Computed values

tetragonal Sn2Mn2Ca [I4/mmm] by PET-OMat-S (machine-learned potential) => average volume per atom 23.3 Å³/atom
Os [P63/mmc] by SG4 => average volume per atom 13.9 Å³/atom; vs observed: volume 13.99 Å³/atom (diffraction)